## CdMgSe2 [P-4m2, #115], +1.5% (100) biaxial strain, out-of-plane dimension fixed
PBEsol results
remark: doubtful
mean electronic relative permittivity: 6.047
long-wavelength refractive index (mean over directions): 2.459

## AlCaGa3 [I4mm, #107], under an applied pressure of 2 GPa
SevenNet-0 (machine-learned potential) results
volume: 20 Å³/atom

## CdGaAlSeS2Te [P1]
PBEsol results
hole mass (harmonic mean over directions): 0.361 m_e
shear modulus (Hill average): 20.33 GPa
Young's modulus (Hill average): 51.77 GPa
Poisson's ratio (Hill average): 0.274
longitudinal speed of sound in a polycrystal: 3.802 km/s

## InBi [P4/nmm], +0.75% shear strain between [100] and [001]
PBEsol results
mean distance to the nearest neighbour: 3.124 Å
shortest distance from In to its first shell of neighbours: 3.124 Å
longest distance from In to its first shell of neighbours: 3.830 Å

## BrCl3Na4 [Pm-3m, #221]
PBEsol results
highest zone-centre vibration of the computed cell: 196.5 cm⁻¹
energy of mixing from NaBr and NaCl in the Fm-3m structure: 9.266 meV/atom

## CoIr2Ni [I-4m2, #119]
PBEsol results
volume: 12 Å³/atom

## BaBiSe3 [C2/m, #12]
r²SCAN results
hole mass (harmonic mean over directions): 0.301 m_e

## BiRb2S4Y [P2/m, #10], under an applied pressure of 4 GPa
DSH results
theoretical band gap: 3.3 eV

## MgS4Zn3 [P-4m2, #115]
PBEsol results
theoretical smallest direct gap: 2.299 eV
experiment: Zn0.75Mg0.25S (alloy, P63mc): band gap 3.95 eV (film, 300 K, optical transmission)

## MnO6Ta2 [C2/m, #12]
PBEsol+SOC results
magnetic moment: 0.6 μB/atom

## LiNb2O8Ta [Cm, #8]
r²SCAN+D3(BJ)-ATM results
mean electronic relative permittivity: 4.417
long-wavelength refractive index (mean over directions): 2.102

## AlPS4 [I-4, #82], ε_biax = +1% in the (001) plane
HSE06 results
theoretical smallest direct gap: 3.820 eV